Calculated properties

We ran r²SCAN on tetragonal Ba2AgTeO6 [I4/m, No. 87] and found that its average volume per atom is 15 A^3/atom. When orthorhombic Sr2Zn3O5 [Immm, No. 71] is calculated with r²SCAN, the average volume per atom is 13 A^3/atom. When monoclinic Na2BaSi2O6 [P21, No. 4] is calculated with r²SCAN, the average volume per atom is 14 A^3/atom. As measured, it has a volume of 14.02 Å³/atom (diffraction). We ran r²SCAN on rhombohedral RbZn2(BO3)Br2 [R32, No. 155] and found that its average volume per atom is 23 A^3/atom. We ran r²SCAN on tetragonal K2CuP2O7 [P-421m, No. 113] and found that its average volume per atom is 15 A^3/atom. Experimentally, it has a volume of 14.76 Å³/atom (100 K, diffraction). When NaCl-type GdP is calculated with r²SCAN, the average volume per atom is 24 A^3/atom. When tetragonal Ba2NdCu3O6 [P4/mmm, No. 123] is calculated with r²SCAN, the average volume per atom is 15 A^3/atom. When Li5Ni3N3 [P-62m] is calculated with r²SCAN, the average volume per atom is 11 A^3/atom. We ran r2SCAN+rVV10 on CuMgInTe3 [Cm] and found that its average volume per atom is 31 A^3/atom. When tetragonal MgCoF4 [I41md, No. 109] is calculated with r2SCAN+U, the average volume per atom is 11 A^3/atom. We ran r²SCAN on tetragonal ZrS [P4/nmm, No. 129] and found that its average volume per atom is 18 A^3/atom. When it is measured, the volume is 19.88 Å³/atom (diffraction). When tetragonal Cr2ReO6 [P42/mnm, No. 136] is calculated with r2SCAN+U, the average volume per atom is 10 A^3/atom. Experimentally, Cr2ReO6 (P42/mnm) has a volume of 10.22 Å³/atom (diffraction). When orthorhombic SrYAgTe3 [Cmcm, No. 63] is calculated with r2SCAN+rVV10, the average volume per atom is 31 A^3/atom. When YScO2Se [P21/m] is calculated with r²SCAN, the average volume per atom is 17 A^3/atom. When orthorhombic CaVSi4O11 [Pna21, No. 33] is calculated with r2SCAN+U, the average volume per atom is 15 A^3/atom. We ran r²SCAN on Na3La2(BO3)3 [Amm2] and found that its average volume per atom is 12 A^3/atom.